According to vdW-DF2, scandium(III) telluride (Sc$_2$Te$_3$) in Fddd (biaxially strained by +1% in the (100) plane) has an average volume per atom of 33 Å^3/atom. Experiment gives unstrained Sc2Te3 (Fddd) a volume of 29.41 Å³/atom (298 K, diffraction).